First-principles data

HfSe2, sheet, two layers, turned 180°, Se over a deeper Se
functional: LDA
adhesion energy between the two layers: 0.187 J/m^2

Zn4S2TeSe (P-4m2), 1 + 1 superlattice
functional: Stillinger-Weber (force field)
isotropic shear modulus μ (Hill approximation): 35.17 GPa
E_VRH: 93.39 GPa
C11: 153.1 GPa
C12: 59.37 GPa
C13: 70.32 GPa
C33: 112.7 GPa

Bi2AlRuO6 (R3), 1 + 1 superlattice
functional: PBE
max. atomic spin moment m_s: 0.732 Bohr magnetons

CsK3Cd2Hg2Sb4 (P2/m), 2 + 2 superlattice
functional: PET-MAD-S 1.6+D3(BJ) (machine-learned potential)
isotropic shear modulus μ (Hill approximation): 17.66 GPa
E_VRH: 42.90 GPa

MgAu3 (P6_3/mmc)
functional: r2SCAN
ΔH_f: -0.41 eV per atom

In2MnNi (P4/mmm)
functional: PBE
net magnetic moment μ: 0.80 μB/atom

Cd4S2TeSe (P-4m2), 1 + 1 superlattice
functional: PET-MAD-S 1.6 (machine-learned potential)
cell volume per atom: 28.5 A^3/atom

Bi2Te3, two-dimensional crystal, two layers, turned 180°, Te over Te
functional: r2SCAN+D3(BJ)
E_vac − E_CBM: 4.22 eV

ordered CdS0.5Se0.5 (C2/m)
functional: PW91
remark: doubtful: it includes the strain energy of another functional's geometry
ΔH_f: -0.50 eV per atom

AgCuPdSn (Pmn2_1)
functional: MACE-MPA-0 (machine-learned potential)
ΔH_f: -0.17 eV per atom

MoNi3 (Pmmn)
functional: PBE
cell volume per atom: 11.9 A^3/atom
observed: volume = 11.90 Å³/atom (diffraction)

Mg2CdAsP (Pmm2), 1 + 1 superlattice
functional: PBEsol
density ρ: 4.361 g/cm^3
mean nearest-neighbor separation: 2.637 angstrom
unit-cell edge length a: 3.799 angstrom
cell length b: 3.874 angstrom
lattice parameter c: 6.905 angstrom
avg. distance from As to its 7 NNs: 2.747 angstrom

ZrTiN2 (P4/nmm), 2 + 2 superlattice
functional: PBE
density ρ: 6.306 g/cm^3
mean nearest-neighbor separation: 2.128 angstrom
unit-cell edge length a: 3.155 angstrom
lattice parameter c: 8.839 angstrom
avg. distance from Zr to its 6 NNs: 2.247 angstrom
avg. distance from Ti to its 6 NNs: 2.201 angstrom

ordered BaTe0.25Se0.75 (Pm-3m)
functional: revTPSS
electron effective mass: 0.40 m_e

chalcopyrite ZnGeP2 (I-42d)
functional: mBJ
harmonic mean of the directional hole effective masses: 0.283 m_e
observed: hole mass = 0.5 m_e (chalcopyrite)

LiTaS3 (R3c)
functional: PBEsol
density ρ: 5.097 g/cm^3
mean nearest-neighbor separation: 2.383 angstrom
unit-cell edge length a: 6.226 angstrom
lattice parameter c: 16.54 angstrom
avg. distance from Ta to its 6 NNs: 2.427 angstrom

CoNiSi4 (P4/mmm)
functional: PBE
density of states within about 0.4 eV of the Fermi energy: 0.200 states/eV per atom

VSnSe4 (P-3m1)
functional: PBE+D3(BJ)
net magnetic moment μ: 0.18 μB/atom

Co2Ni2Si3Ge (Pm)
functional: MACE-MPA-0 (machine-learned potential)
bulk modulus B_0: 173 GPa

chalcopyrite AgGaSe2 (I-42d)
functional: PBEsol
cell volume per atom: 24.3 A^3/atom
observed: volume = 24.26 Å³/atom (diffraction)

Sc2TaNbAuAg (Cm), 1 + 1 superlattice
functional: PBEsol
density of states within about 0.4 eV of the Fermi energy: 0.752 states/eV per atom

GaS, two-dimensional crystal
functional: HSE06@PBE
calculated bandgap: 3.33 eV

ZrNbN2 (P4/mmm)
functional: PET-OMat-S (machine-learned potential)
cell volume per atom: 11.6 A^3/atom

CdF2, sheet, two layers, parallel, F over a deeper F
functional: HSEsol
calculated E_g^dir: 5.425 eV

MgCdSeS (I2_12_12_1), 1 + 1 superlattice
functional: revPBE
cell volume per atom: 27.1 A^3/atom

AgAu (P4/mmm), 1 + 1 superlattice
functional: LDA
density of states within about 0.4 eV of the Fermi energy: 0.245 states/eV per atom
free-carrier plasma energy averaged over all directions: 8.342 eV
intraband plasma frequency ω_p (E ∥ ab): 8.343 eV
c-axis unscreened plasma energy: 8.339 eV
direction-averaged ρλ: 9.384 10⁻¹⁶ Ω m²
in-plane ρλ product: 9.151 10⁻¹⁶ Ω m²
observed: Au0.5Ag0.5 (alloy, Fm-3m): plasma energy = 9.02 eV (film, Drude term of a Drude plus two-critical-point model)

Al2Ga2SbAs3 (P3m1), 2 + 2 superlattice
functional: r2SCAN
remark: doubtful: the gap is so narrow that the bands may be inverted
harmonic mean of the directional hole effective masses: 0.169 m_e

Mg2ZnCdHg2Te6 (Pmm2), 1 + 1 superlattice
functional: PBEsol
harmonic mean of the directional hole effective masses: 0.160 m_e

Ag5CuSn2 (Pmm2)
functional: PW91
density of states within about 0.4 eV of the Fermi energy: 0.278 states/eV per atom

Co2Pd2Si3Ge (Pm)
functional: PBEsol
density of states within about 0.4 eV of the Fermi energy: 0.383 states/eV per atom

TaNbAsP (Pmm2), 1 + 1 superlattice
functional: PET-OMat-S (machine-learned potential)
ΔH_f: -0.77 eV per atom

Hf2Ti2CN (P2), 2 + 2 superlattice
functional: MACE-MPA-0 (machine-learned potential)
cell volume per atom: 14.4 A^3/atom